WAg (space group Cmmm) / DFT (PBEsol) / atomic volume: 16.1 Å³/atom
Pb5SeTe4 (space group R-3m), -1.5% uniaxial strain along [11-20] / MACE-MPA-0 (machine-learned potential) / atomic volume: 34.1 Å³/atom
B₂Fe₅Si (space group I4/mcm) / SevenNet-l3i5 (machine-learned potential) / atomic volume: 9.8 Å³/atom
Fe₄SrZr (space group F4̄3m), 4 GPa / MACE-MPA-0 (machine-learned potential) / atomic volume: 15.7 Å³/atom
Sn2Ge3SSe4 (space group Cm), -0.5% biaxial strain in the (001) plane / DFT (PBEsol) / atomic volume: 23.1 Å³/atom
AlGa₆InN₈ (space group P4̄2m) / PET-MAD-S 1.6 (machine-learned potential) / atomic volume: 11.7 Å³/atom
CN₂Ta₆ (space group P312) / PET-OMat-S (machine-learned potential) / atomic volume: 13.6 Å³/atom
C₂HfSi (space group R3m) / DFT (PBEsol) / atomic volume: 12.9 Å³/atom
GeO₄Zn₃ (space group R3m), biaxially strained by +0.5% in the (0001) plane / rev-vdW-DF2 / atomic volume: 12.6 Å³/atom
Mn4N (space group Pm-3m), -2.4% biaxial strain in the (111) plane / PET-OMat-S (machine-learned potential) / atomic volume: 10.2 Å³/atom [experiment: unstrained Mn4N (Pm-3m): volume = 11.57 Å³/atom (diffraction)]
MgN₂Si (space group R3m) / PBE+D3(BJ) / atomic volume: 10.9 Å³/atom
AlO₃Sc (space group C2/m), biaxially strained by -0.75% in the (001) plane / rigid-ion Morse (force field) / atomic volume: 10.3 Å³/atom [experiment: unstrained AlO3Sc (Pnma): volume = 9.30 Å³/atom (diffraction)]